Simulation summary

Ta₄CoSi (tantalum cobalt silicide) [I422, tetragonal], +1.6% uniaxial strain along [110], other dimensions held
functional: HSE06 hybrid DFT
calculated E_g: 0.00 eV

ZnSr₂SbAs [Cmc2₁, orthorhombic]
functional: HSE06 hybrid DFT
calculated E_g: 0.72 eV

AlGaIn₂Sb₂As₂ [P1, triclinic]
functional: rev-vdW-DF2
calculated E_g: 0.00 eV

Ba₂RhTaO₆ (barium rhodium tantalum oxide) [Fm3̄m, cubic]
functional: PBE0-1/3
calculated E_g: 4.82 eV

Al₂AgO₃Cl [Cm, monoclinic]
functional: HSE06 hybrid DFT
calculated E_g: 3.30 eV

La₆SbPSe₄ [C2/m, monoclinic], on the lattice of La6AsPSe4
functional: HSE06 hybrid DFT
calculated E_g: 0.00 eV

MgCd₂Zn₄O₇ (magnesium cadmium zinc oxide) [Cm, monoclinic], +0.5% biaxial strain in the (001) plane
functional: PBE0
calculated E_g: 2.87 eV

Ac₂SrS₂H₄ [I4/mmm, tetragonal]
functional: SOGGA
calculated E_g: 0.97 eV

orthorhombic barium indate, +2.4% uniaxial strain along [100]
functional: HSE06 hybrid DFT
calculated E_g: 2.09 eV
measured: Ba2In2O5 (Ima2): optical gap 2.94 eV (at an unstated temperature, by diffuse reflectance spectroscopy, on a polycrystal)

full-Heusler AlCo₂Cr, +1% biaxial strain in the (001) plane
functional: HSE06 hybrid DFT
calculated E_g: 0.00 eV
measured: unstrained AlCo2Cr (L2_1, Fm-3m): band gap 0 eV (metallic, no gap)

SrP₄ (strontium phosphide) [P2₁/c, monoclinic]
functional: r²SCAN+D4
calculated E_g: 0.39 eV

Nb2Ni3Co [R-3m], at 5 GPa
functional: HSE06 hybrid DFT
calculated E_g: 0.00 eV

Ga2Al2BAs5 [R3m], +1% biaxial strain in the (10-10) plane
functional: DFT (PBEsol)
remark: doubtful: the gap is so narrow that the bands may be crossed or inverted
calculated E_g: 0.09 eV

AgMnInTe₃ (silver manganese indium telluride) [P1, triclinic], +3% biaxial strain in the (100) plane
functional: PBEsol+DMFT
calculated E_g: 0.62 eV

Mg₃Cd₂STe₄ [R3m, rhombohedral]
functional: r²SCAN0
calculated E_g: 2.51 eV

Al₂InAs₂Sb [P3m1, trigonal]
functional: QSGW
calculated E_g: 1.53 eV